Calculations on MgBe2N2 in P-3m1 with r²SCAN+D3(BJ)-ATM yield a volume of 7.5 Å³ per atom. In the lab, MgBe2N2 (P-3m1) shows a volume of 7.70 Å³/atom (diffraction). Calculations on the orthorhombic CuPt₆Co₅ (010) surface in Cmmm (d_slab = 5.7 Å) with DFT (PBEsol) yield a magnetic moment of 1.05 μB per atom.